First-principles data

When Zn₂SrP₂ in I4/mmm is calculated with HSE06, the calculated Eg (direct) is 1.365 eV. Experiment gives Zn2SrP2 (P-3m1) a smallest direct gap of 1.89 eV (powder, diffuse reflectance).
When LiNaRb₂S₂ in P-4m2 is calculated with HSE06, the calculated Eg (direct) is 3.812 eV.
When wurtzite BP in P6₃mc (+2.25% biaxial strain in the (11-20) plane, other dimensions held) is calculated with MVS, the calculated Eg (direct) is 2.641 eV. As measured, BP (F-43m) has a smallest direct gap of 4.25 eV (film, photo- and electroreflectance).
When CuCd2GaSe4 in I-42m is calculated with r2SCAN+SOC, the calculated Eg (direct) is 0.510 eV.